Computed values

Compound & Space group & Case & experimental value & Theory & Remark & Result \\
\hline
intermetallic ZnCu2 & I4/mmm & +1% biaxial strain in the (001) plane & - & DFT (PBE) & - & average DOS within approximately ±0.2 eV of the Fermi level 0.303 states/eV per atom; mean carrier speed at the Fermi energy 11.17 10⁵ m/s; mean in-plane stress σ∥ (positive = tensile) 0.158 GPa \\
intermetallic TiTaAl4 & Amm2 & +1% biaxial strain in the (010) plane & - & DFT (PBE) & - & average DOS within approximately ±0.2 eV of the Fermi level 0.440 states/eV per atom; strain energy Es 2.339 meV per atom; mean in-plane stress σ∥ (positive = tensile) 2.232 GPa \\
intermetallic TaMoCo6 & P-6m2 & -2.25% biaxial strain in the (0001) plane & - & DFT (r2SCAN) & - & average DOS within approximately ±0.2 eV of the Fermi level 0.891 states/eV per atom; strain energy Es 22.38 meV per atom; mean in-plane stress σ∥ (positive = tensile) -14.63 GPa \\
GaInAsSb & R3m & - & - & PBE+D3 & - & average DOS within approximately ±0.2 eV of the Fermi level 0.111 states/eV per atom \\
MgNbO3 & Pm-3m & - & - & DFT (PBE) & - & average DOS within approximately ±0.2 eV of the Fermi level 0.281 states/eV per atom \\
L10 PtNi & P4/mmm & at 8 GPa & - & DFT (r2SCAN) & - & average DOS within approximately ±0.2 eV of the Fermi level 1.686 states/eV per atom \\
ScTaIn2As2 & F222 & +0.75% biaxial strain in the (001) plane & - & PW91 & - & average DOS within approximately ±0.2 eV of the Fermi level 0.536 states/eV per atom; strain energy Es 1.198 meV per atom; mean in-plane stress σ∥ (positive = tensile) 1.242 GPa \\
tantalum niobium nitride (TaNbN2) & Cm & - & - & r2SCAN+rVV10 & doubtful & average DOS within approximately ±0.2 eV of the Fermi level 0.044 states/eV per atom \\
tetragonal tungsten disilicide & I4/mmm & - & - & revPBE & - & average DOS within approximately ±0.2 eV of the Fermi level 0.091 states/eV per atom \\
intermetallic Cu6InBi & Pmm2 & +3.6% biaxial strain in the (001) plane & - & DFT (PBE) & - & average DOS within approximately ±0.2 eV of the Fermi level 0.299 states/eV per atom; strain energy Es 11.72 meV per atom; mean in-plane stress σ∥ (positive = tensile) 3.243 GPa \\
intermetallic TaMo & Pm-3m & - & - & rSCAN & - & average DOS within approximately ±0.2 eV of the Fermi level 0.609 states/eV per atom; mean carrier speed at the Fermi energy 7.713 10⁵ m/s \\
GePbCSn & P3m1 & - & - & DFT (PBEsol) & - & average DOS within approximately ±0.2 eV of the Fermi level 0.509 states/eV per atom; mean carrier speed at the Fermi energy 6.625 10⁵ m/s \\
WPtS4 & P-6m2 & - & - & optB86b-vdW & - & average DOS within approximately ±0.2 eV of the Fermi level 0.531 states/eV per atom \\
B31 nickel monosilicide & - & at 20 GPa & - & DFT-LDA & - & average DOS within approximately ±0.2 eV of the Fermi level 0.214 states/eV per atom \\
hafnium titanium nickel silicide (HfTiNi2Si4) & Pm & - & - & DFT (PBEsol) & - & average DOS within approximately ±0.2 eV of the Fermi level 0.573 states/eV per atom \\
NaCl-type hafnium carbide & - & +2% uniaxial strain along [001], other dimensions held & - & DFT (PBEsol) & - & average DOS within approximately ±0.2 eV of the Fermi level 0.145 states/eV per atom; strain energy Es 7.851 meV per atom; tension-positive uniaxial stress 9.861 GPa \\
CuO & P42/mmc & +1.5% uniaxial strain along [001] & - & DFT (PBEsol) & - & average DOS within approximately ±0.2 eV of the Fermi level 0.574 states/eV per atom; mean carrier speed at the Fermi energy 2.881 10⁵ m/s \\
intermetallic MoRu & P-6m2 & +2% uniaxial strain along [11-20] & - & DFT (r2SCAN) & - & average DOS within approximately ±0.2 eV of the Fermi level 0.861 states/eV per atom; mean carrier speed at the Fermi energy 5.116 10⁵ m/s \\
zirconium molybdenum nitride (ZrMo3N4) & P-3m1 & - & - & r2SCAN+D3(BJ)-ATM & - & average DOS within approximately ±0.2 eV of the Fermi level 0.372 states/eV per atom \\
Tl2AgTiF6 & Fm-3m & - & - & DFT (PBE) & doubtful & average DOS within approximately ±0.2 eV of the Fermi level 0.665 states/eV per atom \\
Al3GaN2As2 & Fmm2 & - & - & DFT (PBE) & - & average DOS within approximately ±0.2 eV of the Fermi level 0.154 states/eV per atom \\
intermetallic Hf4PtZn & C2/m & - & - & DFT (r2SCAN) & - & average DOS within approximately ±0.2 eV of the Fermi level 0.584 states/eV per atom \\
titanium monoboride & Pnma & - & - & DFT-LDA & - & average DOS within approximately ±0.2 eV of the Fermi level 0.509 states/eV per atom \\
intermetallic CoNi2Cu & C2/m & +2% biaxial strain in the (001) plane & - & DFT-LDA & - & average DOS within approximately ±0.2 eV of the Fermi level 1.140 states/eV per atom; mean carrier speed at the Fermi energy 2.479 10⁵ m/s; spin polarisation of the electronic states near the Fermi level -68.21 %; maximum spin magnetic moment on a single atom 1.575 Bohr magnetons \\
NiAs-type nickel(II) telluride & P6_3/mmc & - & - & revTPSS & - & average DOS within approximately ±0.2 eV of the Fermi level 0.629 states/eV per atom; mean carrier speed at the Fermi energy 4.765 10⁵ m/s \\
sodium potassium niobium selenide (NaKNbSe2) & P3m1 & - & - & DFT-LDA & - & average DOS within approximately ±0.2 eV of the Fermi level 0.527 states/eV per atom \\
HfTe2 & P-3m1 & - & - & LDA+SOC & - & average DOS within approximately ±0.2 eV of the Fermi level 0.317 states/eV per atom; mean carrier speed at the Fermi energy 5.077 10⁵ m/s \\
intermetallic Ru2IrNi2Al5 & P4mm & - & - & DFT (PBEsol) & - & average DOS within approximately ±0.2 eV of the Fermi level 0.452 states/eV per atom \\
molybdenum rhenium selenide (MoReSe4) & - & atomically thin sheet, +0.75% biaxial strain in its plane & - & PW91 & - & average DOS within approximately ±0.2 eV of the Fermi level 0.451 states/eV per atom \\
beryllium zinc selenide (BeZn2Se3) & Immm & - & - & DFT (PBEsol) & doubtful & average DOS within approximately ±0.2 eV of the Fermi level 0.218 states/eV per atom \\
hcp magnesium & - & - & shear modulus 17 GPa (298 K, annealed), Young's modulus 44 GPa (tensile), Poisson's ratio 0.291, longitudinal speed of sound 5.77 km/s (polycrystal, 295 K) & DFT (PBEsol) & - & average DOS within approximately ±0.2 eV of the Fermi level 0.375 states/eV per atom; Voigt–Reuss–Hill shear modulus 20.22 GPa; Young's modulus E in the Hill approximation 51.54 GPa; energy per atom referenced to the R-3m structure -3.59 meV per atom; polycrystalline Poisson's ratio ν (Hill average) 0.274; longitudinal sound velocity vl (polycrystalline) 6.018 km s⁻¹ \\
TaNb2N3 & Immm & - & - & DFT (PBE) & - & average DOS within approximately ±0.2 eV of the Fermi level 0.462 states/eV per atom \\